FeCoNi₂ (space group F-43m), at 3 GPa by SevenNet-0 (machine-learned potential) => volume 11 Å³ per atom
Au₂BaSnO₄ (space group P-3m1) by MACE-MPA-0 (machine-learned potential) => volume 20 Å³ per atom
Mo₃Sb₇ (space group Im-3m), +1.5% uniaxial strain along [111] by r2SCAN meta-GGA => volume 22 Å³ per atom
K₃Sr (space group Pm-3m) by MACE-MPA-0 (machine-learned potential) => volume 68 Å³ per atom
Ag2GaAlS4 (space group I-4), +0.8% biaxial strain in the (001) plane by WC => volume 21 Å³ per atom
Ba₃Cd₂As₄ (space group C2/m), -2.4% uniaxial strain along [010] by DFT (PBE) => volume 30 Å³ per atom [observed: unstrained Ba3Cd2As4 (C2/m): volume = 29.56 Å³/atom (296 K, diffraction)]
MgZn₃Se₄ (space group R3m) by SevenNet-0 (machine-learned potential) => volume 24 Å³ per atom
Pb₄C₃Ge (space group P-4m2) by r2SCAN meta-GGA => volume 22 Å³ per atom
HfWO5 (space group I4mm) by PET-OMAD-S (machine-learned potential) => volume 19 Å³ per atom
HfTiNbN₃ (space group Imm2) by DFT (PBEsol) => volume 10 Å³ per atom
SnMgO₂ (space group P4mm) by DFT-LDA => volume 17 Å³ per atom
GdYbAl₂O₆ (space group P-3m1), at 2.5 GPa by DFT (PBEsol) => volume 11 Å³ per atom
CuCl (space group Fm-3m) by DFT (PBEsol) => volume 16 Å³ per atom [observed: CuCl (P63mc): volume = 21.25 Å³/atom (diffraction)]
Mo₂Co₂NiSi₄ (space group P3m1) by DFT (PBEsol) => volume 13 Å³ per atom
hexagonal MoSi₂ by DFT (PBE) => volume 14 Å³ per atom [observed: MoSi2 (I4/mmm): volume = 13.42 Å³/atom (diffraction)]
HfZrN₂O (space group Cm) by r2SCAN meta-GGA => volume 12 Å³ per atom